{"formula": "HfSe2", "sg": "R-3m", "case": "sheet, 1L", "xc": "HSE06+D3", "calculated smallest direct gap [eV]": 2.273, "expt.": "bulk HfSe2 (1T, P-3m1): smallest direct gap = 2.02 eV (reflectivity)"}